DFT results

compound	method	computed E_g^dir [eV]	lab value
α-tellurium dioxide	HSE06	4.203	smallest direct gap 3.79 eV (alpha-TeO2 (paratellurite), powder, diffuse reflectance spectroscopy)